DFT results

Cu2 Pr1 Sn2 [P4/nmm]
functional: r²SCAN
width of the hyperbolic energy window: 0.00 eV
chroma C*: 1
color coordinate L*: 79
a* (redness/greenness): -1
yellowness (b*): 1
minimum plasma frequency over polarization directions: 3.75 eV

Sc2 Si1 Te1 [R-3m]
functional: the Boltzmann equation for a metal (on r²SCAN's electron-phonon coupling, with PBEsol's spin-orbit correction)
r2SCAN electron mean free path at room temperature, including any spin-orbit correction: 24.7 nm
ρ_ph(300 K) from r2SCAN with any SOC correction: 21.58 micro-ohm cm
electrical resistivity of a square nanowire 8 nm wide at room temperature (r2SCAN, with any SOC correction): 78.9 micro-ohm cm
Drude relaxation time at room temperature: 41.6 fs
resistivity anisotropy ρ_max/ρ_min (r2SCAN, with any spin-orbit correction): 1.16
electrical resistivity due to phonon scattering at room temperature in the direction of highest conductivity (r²SCAN plus any spin-orbit coupling correction): 20.60 micro-ohm cm

SrBi3O7 [Pnma]
functional: r²SCAN, from the Fermi surface
directionally averaged Drude plasma energy: 1.41 eV

As2 Mg2 Zn1 [P3m1], temperature: 900, carriers: electrons, doping: 19
functional: AMSET, without screening, in r²SCAN with spin-orbit coupling
AMSET-calculated electron mobility μ_e at 900 K: 38 cm² V⁻¹ s⁻¹
AMSET thermopower at n = 10¹⁹ cm⁻³ and T = 900 K: -407 μV K⁻¹
AMSET-calculated power factor (PF) at 900 K, maximised over electron concentration: 29.6 μW/(cm K²)

Fe3 Mn1 Ta2 [P6_3/mmc]
functional: r²SCAN
magnetic moment: 0.3 μ_B/atom

double perovskite Ba2MnMoO6 [Fm-3m], element: Mn
functional: PBEsol+U+V
average U value from linear response theory: 6.93 eV
mean extended Hubbard parameter V for metal–ligand pairs (linear response): 1.18 eV
d-orbital contribution to the valence band maximum from PBEsol+U+V: 20 %

wurtzite BeO [P63mc]
functional: r²SCAN
mean atomic volume: 7 Å3/atom
expt.: volume 6.90 Å³/atom (diffraction)

Er1 Zn2 (031) [Imma]
functional: r²SCAN
vacuum work function: 3.6 eV

F1 O2 Rb1 Se1 [P2_1/m]
functional: BSE on r²SCAN
linear dichroism at the F 1s absorption edge: 5.99 Mb
energy of the first F K-edge peak below the conduction band minimum (BSE): 3.9 eV

Ba1 Cu2 Te2 [Pnma]
functional: r²SCAN, harmonic
highest lattice vibrational frequency from the r2SCAN meta-GGA: 167 1/cm
r2SCAN ω_min at q-points doubling the primitive cell (< 0 if imaginary): 17 1/cm
ω_upper/ω_lower of the lowest phonon gap (r2SCAN, 1 if none): 1

Li5NbO5 [P-1]
functional: HSE
mean atomic volume: 10 Å3/atom

Bi1 Ca2 Mn1 O6 [Cmc2_1]
functional: HSE
calculated direct gap E_g^dir: 3.12 eV
calculated electronic band gap E_g with SOC included: 3.03 eV

BaCu2O2 [I41/amd]
functional: r²SCAN+rVV10 with independent particles and HSE06's gap, at long wavelengths
independent-particle birefringence Δn in the long-wavelength limit: 0.026
n(0) (IPA): 2.25

half-Heusler TiPtGe
functional: r²SCAN+rVV10
κ_ph,a (300 K, r2SCAN BTE): 28.87 W m-1 K-1
κ_L along b at room temperature (r2SCAN, phonon BTE): 28.87 W m-1 K-1
κ_ph ∥ c (300 K, BTE, r2SCAN): 28.87 W m-1 K-1
cutoff MFP giving half of the total lattice thermal conductivity at room temperature by the BTE with the r2SCAN meta-GGA: 182.0 nm
Tr(κ_L)/3 of the isotopically pure material at room temperature (BTE, r2SCAN functional): 29.84 W m-1 K-1
four-phonon scattering rate of heat-carrying phonons normalized to their total rate at room temperature (Boltzmann equation, r2SCAN functional): 2.9 %

Ag7 Pd1 (111) [Fm-3m]
functional: r²SCAN
surface energy σ: 1.0 J/m^2

Al1 B1 Cu2 S4 [I-4]
functional: ensemble Monte Carlo (on r²SCAN's valleys corrected by HSE06)
electron drift velocity reduction from E_peak to 2E_peak (T = 600 K): 16 %
maximum of the electron velocity–field curve at 600 K: 0.785 10⁷ cm/s
applied field at 600 K needed to bring electrons to 90% of their highest drift velocity: 68 kV/cm
electron mobility parallel to the electric field at 600 K (Monte Carlo): 140 cm² V⁻¹ s⁻¹
average electron energy at 100 kV/cm and 600 K: 0.193 eV
average electron velocity over the first 50 nm at 100 kV/cm and 600 K: 0.81 10⁷ cm/s